Simulation summary

Compound & Symmetry & System & experimental value & Method & Average volume per atom [Å³ per atom] \\
\hline
NaNbO$_{3}$ & Pna2$_{1}$, orthorhombic & - & NaNbO3 (Pbcm): volume = 11.92 Å³/atom (diffraction) & DFT (LDA) & 11.3 \\
WC$_{2}$SiO$_{8}$ & Pm, monoclinic & - & - & PET-OMat-S (machine-learned potential) & 12.0 \\
ZrCo$_{6}$Ge$_{3}$Si$_{3}$ & P-6m2, hexagonal & - & - & DFT-PBEsol & 12.3 \\
PtCr2O4 & Imma & - & - & PBE+U & 11.6 \\
BiSb3Se2Te4 & Imm2 & - & - & PET-MAD-S 1.6 (machine-learned potential) & 30.7 \\
Ce2NiSi3 & P-6m2 & - & - & DFT-PBEsol & 18.5 \\
CuAsN$_{2}$ & I-42d, tetragonal & - & - & PET-MAD-S 1.6 (machine-learned potential) & 11.0 \\
ordered CaMg$_{0.5}$Cd$_{0.5}$NI & Cmm2, orthorhombic & - & - & DFT-PBEsol & 25.5 \\
Ti$_{5}$C$_{3}$Si$_{2}$ & C2/m, monoclinic & at 3 GPa & - & PET-OMAD-S (machine-learned potential) & 11.9 \\
MoSSe & P3m1, trigonal & - & - & rVV10 & 19.7 \\
theta-Al$_{2}$O$_{3}$ & - & +1.6% biaxial strain in the (001) plane & unstrained Al2O3 (C2/m): volume = 9.37 Å³/atom (diffraction) & rigid-ion Morse (force field) & 9.1 \\
Sn2Ge2SeTe3 & Cm & - & - & PET-OMat-S (machine-learned potential) & 29.7 \\